Calculated properties

marcasite-type RuTe2 (space group Pnnm, #58) / r2SCAN+rVV10 / volume: 23 A^3/atom [expt.: volume = 22.66 Å³/atom (diffraction)]
praseodymium copper germanide (PrCu2Ge2) (space group I4/mmm, #139) / DFT (PBE) / density: 7.60 g/cc / energy above the convex hull of competing phases: -68 meV atom⁻¹ / total density of states (TDOS) at EF: 0.26 per eV per atom
intermetallic MnIr2 (space group Pnma, #62) / DFT (PBE) / density: 17.81 g/cc / energy above the convex hull of competing phases: 41 meV atom⁻¹ / cohesive energy per atom: 6.37 eV/atom / total density of states (TDOS) at EF: 0.80 per eV per atom
BeB2O4 (space group P2/c, #13) / r2SCAN+rVV10 / density: 2.12 g/cc / cohesive energy per atom: 6.65 eV/atom
strontium iron oxide (Sr3Fe2O8) (space group R-3m, #166) / r2SCAN meta-GGA / density: 4.73 g/cc / energy above the convex hull of competing phases: 67 meV atom⁻¹ / cohesive energy per atom: 5.06 eV/atom
intermetallic Mg3MnNi2 (space group Fd-3m, #227) / r2SCAN meta-GGA / ΔEf: -0.2 eV/atom
NaYGeO4 (space group Cmcm, #63) / DFT (PBE) / density: 4.25 g/cc / energy above the convex hull of competing phases: 49 meV atom⁻¹ / cohesive energy per atom: 5.48 eV/atom [expt.: NaYGeO4 (γ-Ca2SiO4 type, Pna21): density = 4.15 g/cm³ (single crystal, X-ray density, X-ray diffraction)]
cesium palladium fluoride (Cs2PdF4) (space group C2/m, #12) / r2SCAN meta-GGA / density: 4.66 g/cc / energy above the convex hull of competing phases: 11 meV atom⁻¹ / cohesive energy per atom: 3.66 eV/atom
Sc3Pd3SbAs2 (space group P-62m, #189) / r2SCAN meta-GGA / magnetic moment per atom: 0.0 Bohr magnetons per atom
SrMgP2Se6 (space group P-31c, #163) / HSEsol / ΔEf: -0.9 eV/atom
cesium chromium fluoride (CsCr2F6) (space group Imma, #74) / r2SCAN meta-GGA / volume: 16 A^3/atom
Sm3TiSb5 (space group P63/mcm) / r2SCAN+rVV10 / bulk modulus: 73 GPa
rubidium chromium manganese phosphide (Rb3CrMn2P3) (space group Cmme, #67) / r2SCAN+rVV10 / largest site-resolved magnetic moment: 3.86 μ_B / magnetization: 0.00 T / Fermi-level spin polarization magnitude: 0.0 % / energy by which FM order is favored over the best competing order: -334 meV per magnetic atom
intermetallic LiLa2Mg (space group Fm-3m, #225) / r2SCAN meta-GGA (remark: the magnetic order is undecided) / largest site-resolved magnetic moment: 0.17 μ_B / magnetization: 0.07 T / Fermi-level spin polarization magnitude: 7 % / energy by which FM order is favored over the best competing order: 3 meV per magnetic atom
intermetallic W6RhSn (space group Pm-3, #200) / DFT (PBE) / calculated bandgap energy: 0.0 eV
(H3O)V4O10 (space group Pc) / r2SCAN+U / calculated bandgap energy: 0.8 eV